formula; symmetry; functional; formation energy per atom [eV/atom]; expt.
MgRhCuCdSb2; Cc, #9; r²SCAN+rVV10; -0.31; -
Cu2BeSiS4; I-42m, #121; r2SCAN meta-GGA; -0.70; -
BaRh2Zn2; I4/mmm, #139; r2SCAN meta-GGA; -0.30; -
K2Zr2SnO7; Pnma; r2SCAN meta-GGA; -2.79; -
Ba5Pa4O15; P-3c1, #165; r2SCAN meta-GGA; -3.60; -
SrLa2Y5NiBi6S2; P63mc, #186; r²SCAN+rVV10; -1.36; -
Zr3Al2; P42/mnm, #136; r2SCAN meta-GGA; -0.44; formation enthalpy -245 kJ/mol (tetragonal Al2Zr3 type (tP20), 298 K, solution calorimetry in liquid Al)
InSbSe3; Pnma, #62; r²SCAN+rVV10; -0.49; -